First-principles data

orthorhombic nickel titanium oxide [Pnma] by AK13 -> magnetic moment 0.40 μB per atom; vs measured: NiTiO3 (R-3): saturation moment per atom = 0.446 μB (in a saturating field, 1.5 K, pulsed-field magnetisation)